Computed values

Task: estimate the WC result for L12 YIn3 (remark: doubtful).
Answer: mean carrier speed at the Fermi energy 6.450 10⁵ m/s

Q: What does PBEsol give for HfCo2NiSi4 (Pm, No. 6) (on the lattice of HfPt2NiSi4)?
A: The N(E) within ~0.2 eV of E_F is 0.667 states/eV per atom.

Task: estimate the PBE result for Ti (Im-3m, No. 229).
Answer: cell volume per atom 17.2 Å3/atom
Experimentally, it has a volume of 17.68 Å³/atom (298 K, diffraction).

Q: What does r²SCAN give for WGeSi (C2/m, No. 12) (-2.4% biaxial strain in the (010) plane)?
A: The a is 12.35 angstrom, the lattice constant b is 3.314 angstrom, the c is 8.425 angstrom, the crystal density is 11.45 g cm⁻³, the avg. NN distance r_NN is 2.563 angstrom and the shortest Ge–neighbor distance in the first coordination shell is 2.566 angstrom.